Computed values

Formula	Symmetry	System	Functional	Result	experimental value
rhombohedral antimony(III) iodide	R-3	isolated sheet, 1 monolayer	SevenNet-0+D3(BJ) (machine-learned potential)	energy of cleavage 0.2 J m-2	-
orthorhombic ordered Sn<sub>0.5</sub>Si<sub>0.5</sub>O<sub>2</sub>	Cmmm	-	DFT-PBEsol	computed maximum bandgap in the neighbourhood of the Fermi energy 2.109 eV; computed energy gap between occupied and unoccupied states 2.109 eV	-
triclinic GeSi<sub>2</sub>	P1	As replacing Ge (As<sub>Ge</sub>) (next to 1 Ge and 3 Si), 1 out of 8	DFT-PBEsol	cell length a 3.895 Å; unit-cell parameter b 6.739 Å; c 10.26 Å; average distance from the dopant site to its 4 nearest neighbors 2.446 Å; volumetric strain based on volume per atom -0.284 %	-
(111)-oriented cubic argentous oxide surface	-	d<sub>slab</sub> = 5.6 Å	DFT-r2SCAN	average nearest-neighbor distance 2.063 Å; slab thickness between the outermost nuclei 4.172 Å; minimum atomic pair distance r<sub>min</sub> 2.034 Å	-
(11-20)-oriented wurtzite lithium chloride surface	-	d<sub>slab</sub> = 13.7 Å	DFT-r2SCAN	electron affinity (EA) 1.4 eV	-
trigonal C1 N2 Nb2 W1	P3m1	(11-20) facet, film 5.9 angstroms in thickness	DFT-PBE	DOS near E<sub>F</sub> (about ±0.2 eV) 0.629 states/eV per atom	-
B3 aluminium antimonide	-	Te replacing Sb (Te<sub>Sb</sub>), 25% Te-doped	DFT (LDA)	computed maximum bandgap in the neighbourhood of the Fermi energy 1.040 eV; computed energy gap between occupied and unoccupied states 0.000 eV	undoped AlSb (F-43m): band gap = 1.6 eV
monoclinic hafnium(IV) silicate	P2/c	-	DFT-PBEsol	mass density 6.767 g/cc; average nearest-neighbor distance 1.817 Å; cell length a 5.274 Å; unit-cell parameter b 5.336 Å; c 5.325 Å; lattice angle β of the conventional cell 117.6 degrees	HfSiO4 (phase not stated): density = 6.97 g/cm³